Computed values

Crystal & Symmetry & Case & Theory & Volume per atom [Å³ per atom] & expt. \\
\hline
Ge$_2$La$_2$S & R-3m & - & DFT-PBEsol & 24 & - \\
Bi$_3$Rb$_3$SSe$_3$Te$_2$ & Cm & - & DFT-PBEsol & 33 & - \\
Mg$_3$Rh$_4$Ti & P4/mmm & - & MS1 & 15 & - \\
BaMgO$_8$W$_2$ & I-4m2 & - & r2SCAN+rVV10 & 16 & - \\
Ca$_2$OSnSr & P4/mmm & - & DFT (LDA) & 23 & - \\
ordered Sn$_{0.5}$Ge$_{0.5}$Se$_2$ & C2/m & - & BEEF-vdW & 28 & - \\
InTa$_3$ & Pm-3n & - & MACE-MPA-0 (machine-learned potential) & 19 & - \\
Li$_2$O$_4$W & Fd-3m & - & DFT-r2SCAN & 11 & Li2O4W (C2/c): volume 10.36 Å³/atom (diffraction) \\
CoSn2 & I4/mcm & -3% uniaxial strain along [110] & DFT-r2SCAN & 18 & unstrained CoSn2 (I4/mcm): volume 18.42 Å³/atom (diffraction) \\
Co$_2$FeGe & P4/mmm & - & MACE-MPA-0 (machine-learned potential) & 12 & - \\
Hf$_2$I$_6$O$_3$Th & Cm & - & DFT (LDA) & 24 & - \\
Mo$_2$NiRu & I4/mmm & - & DFT-PBEsol & 14 & - \\